HSE06 predicts that Rh3NiGa2 (P-3m1) has an elastic constant C13 of 131.2 GPa, an elastic constant C33 of 369.5 GPa, an elastic constant C44 of 93.21 GPa, a largest spin moment on one atom of 1.384 μB, a Poisson's ratio (Hill average) of 0.290 and a longitudinal speed of sound in a polycrystal of 5.709 km/s.
PBEsol predicts that orthorhombic ordered Ga0.4Al0.6P0.8As0.2 (Imm2, no. 44) (under biaxial strain of -2.4% in the (010) plane) (remark: without LO-TO splitting) has a highest zone-center phonon of 468 cm⁻¹.
r2SCAN predicts that orthorhombic BaCaMgTe3 (Cmcm, no. 63) (under biaxial strain of -3% in the (100) plane) has a static dielectric constant of 12.0.
HSE06 gives tetragonal ordered Cd0.5Hg0.5S (I-42d, no. 122) a calculated smallest direct gap of 1.212 eV.
PBEsol gives orthorhombic TiVP (Pmmn, no. 59) a calculated band gap of 0.00 eV.
PBEsol predicts that rhombohedral barium metatitanate (R-3, no. 148) has a formation energy of -3.09 eV per atom. In the lab, BaTiO3 (P4mm) shows a formation enthalpy of -1659.8 kJ/mol (298 K).
MACE-MPA-0 (machine-learned potential) gives tetragonal CsRbCdZrO4 (I-4, no. 82) a volume of 22.8 Å³ per atom.
PBEsol predicts that orthorhombic ordered Sn0.25Si0.75 (Pmn2_1, no. 31) has a highest zone-centre vibration of the computed cell of 480.4 cm⁻¹.
PBEsol gives Cu2Ga2Al (P-3m1) a density of states within about 0.2 eV of the Fermi level of 0.366 states/eV per atom, a Drude plasma energy (mean over directions) of 7.310 eV, a Drude plasma energy (in the basal plane) of 7.117 eV, a Drude plasma energy (along c) of 7.683 eV, a resistivity times mean free path, ρλ (mean over directions) of 9.167 10⁻¹⁶ Ω m² and a resistivity times mean free path, ρλ (in the basal plane) of 9.776 10⁻¹⁶ Ω m².
HSE06 gives greenockite (cadmium monosulfide) (remark: without LO-TO splitting) a highest zone-center phonon of 296 cm⁻¹. Experimentally, CdS (F-43m) has a highest zone-centre phonon of 246 cm⁻¹ (film, 4.1 nm, 100 K, in situ resonant Raman).
SG4 gives monoclinic YScAu4 (C2/m, no. 12) a density of states within about 0.2 eV of the Fermi level of 0.358 states/eV per atom.
PBEsol gives CuAlBi (P63mc) a volume of 21.0 Å³ per atom.
r2SCAN predicts that Sr2PdSe (R-3m) has a volume of 30.5 Å³ per atom.
PET-OMat-S (machine-learned potential) gives rhombohedral NbW3Ni2Al6 (R3m, no. 160) a transverse speed of sound in a polycrystal of 3.507 km/s and an elastic Debye temperature of 477.7 K.
r2SCAN predicts that monoclinic ordered CdSiAs0.5P1.5 (C2, no. 5) has a hole mass (harmonic mean over directions) of 0.259 m_e.
HSE06 gives monoclinic La3Y3InGa2Ge3 (C2, no. 5) (under biaxial strain of +3% in the (001) plane) a density of states within about 0.4 eV of the Fermi level of 0.589 states/eV per atom, an energy relative to the unstrained cell of 20.13 meV/atom and a mean in-plane stress, positive in tension of 3.829 GPa.
mTASK gives Sc2InAlN4 (R3m) an electron effective mass of 0.50 electron masses.
HSEsol predicts that monoclinic ordered Sr0.5Ca0.5Se2 (P2/c, no. 13) has a volume of 27.7 Å³ per atom.
B3LYP predicts that rhombohedral Pb3ZnSe2Te2 (R3m, no. 160) has a calculated band gap of 0.91 eV.
PET-MAD-S 1.6 (machine-learned potential) gives orthorhombic ordered Al0.5Ga0.5P0.5Sb0.5 (Pmc2_1, no. 26) a longitudinal speed of sound in a polycrystal of 5.164 km/s, a transverse speed of sound in a polycrystal of 2.978 km/s and an elastic Debye temperature of 339.0 K.
r2SCAN predicts that tetragonal ordered Y3ZnAl0.5In1.5 (I4mm, no. 107) (remark: without LO-TO splitting) has a highest zone-center phonon of 230 cm⁻¹.
AM05 predicts that hexagonal zinc telluride (P6_3/mmc, no. 194) has a density of states within about 0.4 eV of the Fermi level of 0.323 states/eV per atom.
N12 predicts that monoclinic Sc2VC2 (C2/c, no. 15) has a formation energy of -0.46 eV per atom.
GAM gives rhombohedral ordered Ga0.2Al0.8As (R3m, no. 160) a formation energy of 0.06 eV per atom.